Simulation summary

According to PBE, Li2ClF in P4/mmm (-1.5% uniaxial strain along [100]) has a unit cell dimension c of 4.662 angstrom, a ρ of 2.170 g/cm3, a mean NN distance of 2.331 angstrom, a smallest first-neighbour distance of lithium of 2.331 angstrom, a maximum distance from Li to its first-shell neighbors of 2.368 angstrom and a mean lateral strain ε_lat of 0.269 %.
At the PBEsol level, ordered SnS₀.₅Se₀.₅ in R-3m shows a ρ of 5.788 g/cm3, a mean NN distance of 2.904 angstrom, a unit-cell edge length a of 4.138 angstrom, a unit cell dimension c of 20.23 angstrom and a ⟨d⟩ from the Sn site to its 6 NNs of 2.924 angstrom.
At the GW (G0W0@PBE) level, perovskite-type RbNbO3 in Amm2 (-2.4% uniaxial strain along [001]) shows a calculated minimum direct band gap of 4.017 eV.
At the r²SCAN level, FeCoB₂ in Pmn2₁ shows a density of states within about 0.2 eV of the Fermi energy of 0.445 states/eV per atom, a spin polarization near E_F of -50.76 % and a largest atomic spin magnetic moment of 1.864 μB.
At the MACE-MPA-0+D3(BJ) (machine-learned potential) level, Al₇As₄Sb₃ in R3m (biaxially strained by -1.5% in the (0001) plane) shows an energy difference ΔE with respect to the unstrained lattice of 4.723 meV per atom and an avg. in-plane stress (+ = tension) of -2.039 GPa.
At the PBE level, a sheet of NbS2 (remark: without LO-TO splitting) shows a maximum zone-center phonon frequency (no LO-TO splitting) of 375 cm-1.
According to PW91, BaPbZr₂O₆ in Pmm2 (+3% equibiaxial strain in (001), other strain components zero) has an energy difference ΔE with respect to the unstrained lattice of 25.80 meV per atom and an avg. in-plane stress (+ = tension) of 8.404 GPa.
According to PBEsol, ordered Zr₀.₅Hf₀.₅SiO₄ in Imm2 has a V/N of 10.3 A^3/atom.
According to PBEsol, a two-dimensional crystal of Bi₂Se₃ has a VBM depth below vacuum of 5.92 eV.
At the PBE level, PbMg₂SSe₂ in P-3m1 shows a second-order elastic constant C13 of 38.96 GPa, a second-order elastic constant C33 of 108.2 GPa and a second-order elastic constant C44 of 38.23 GPa.
According to PET-MAD-S 1.6 (machine-learned potential), Nb₂Zr₂C₃N in R-3m has a bulk elastic modulus of 236 GPa.
At the Stillinger-Weber (force field) level, CdHg4Te5 in I-4m2 shows a V/N of 33.8 A^3/atom.
At the r²SCAN level, β-Sn3N4 in P63/m shows a CBM effective mass of 0.11 m_e.
At the revTPSS level, PbSrTi₂O₆ in P4/mmm (under 20 GPa) shows a V/N of 11.2 A^3/atom.
According to GFN1-xTB (tight binding), BAs in Fmm2 (remark: doubtful: the gap is so narrow that the bands may be crossed or inverted) has a calculated minimum direct band gap of 0.435 eV. When BAs (F-43m) is measured, the smallest direct gap is 4.12 eV (298 K, ellipsometry).
According to PBE+U, CsTlMnO₂ in C2/m has a V/N of 24.2 A^3/atom.
At the LDA level, BaCO₃ in Pnma shows an E_f of -2.55 eV per atom. In the lab, it shows a formation enthalpy of -1213 kJ/mol (witherite).
At the PBE+D3(BJ) level, Si₂CGe in Pm shows a density of states within about 0.2 eV of the Fermi energy of 0.067 states/eV per atom.
According to PBEsol, CsCl-type KI (biaxially strained by +1.6% in the (110) plane) (remark: without LO-TO splitting) has a maximum zone-center phonon frequency (no LO-TO splitting) of 79 cm-1. In experiments on KI (Fm-3m), the highest zone-centre phonon is 101 cm⁻¹ (film, far-infrared transmission).
According to SevenNet-0 (machine-learned potential), ordered Ba₀.₅Sr₀.₅ZrO₃ in P-6m2 (remark: without LO-TO splitting) has a maximum zone-center phonon frequency (no LO-TO splitting) of 641 cm-1.
At the PBEsol level, SnVSe₄ in Pc shows an E_f of -0.37 eV per atom.
At the PBE+SOC level, YLuAl₂O₆ in I-42m (under 10 GPa) shows a V/N of 9.7 A^3/atom.
According to r²SCAN, ordered Mg₀.₅Zn₀.₅O in Pmc2₁ ([100] axis strained by +1.6%, remaining dimensions unchanged) (remark: doubtful) has a hole effective mass m_h* harmonically averaged over directions of 1.166 m_e.
According to LAK, Mg₃SeTe₂ in Imm2 (biaxially strained by +0.75% in the (010) plane) has a V/N of 32.0 A^3/atom.
According to PBE+D3(BJ), B₂NP in P-4m2 has a shear sound speed (polycrystalline) of 8.294 km s⁻¹ and a Debye temperature from elastic constants of 1321 K.
At the HSE06 level, H4MnO2BrCl in Cm (+1% uniaxial strain along [010]) shows a net spin moment of 0.56 μB per atom.
At the PBEsol level, TlGaPAs in P3m1 shows a lowest q = 0 optical phonon frequency ν_opt (minus sign if imaginary) of 36.90 cm-1.
According to r²SCAN, Mg₃Sn in Pm-3m has a density of states within about 0.2 eV of the Fermi energy of 0.365 states/eV per atom.
According to PBEsol, ordered ZnS₀.₅Se₀.₅ in P6₃mc has an energy relative to the P3m1 ordering with 38% unlike pairs of 0.140 meV per atom.
At the r²SCAN level, HgCd2S2Se in P3m1 (+1.5% shear strain between [0001] and [11-20]) shows a calculated minimum direct band gap of 0.432 eV.
At the rev-vdW-DF2 level, face-centered cubic Ag shows a bulk elastic modulus of 100 GPa. Measurements on Ag (Fm-3m) find a bulk modulus of 103.6 GPa (single crystal, from (C11+2C12)/3, ultrasonic).
At the PBEsol level, Pb₂ZrSnO₆ in Pmm2 (biaxially strained by +1.2% in the (010) plane) shows a V/N of 14.3 A^3/atom.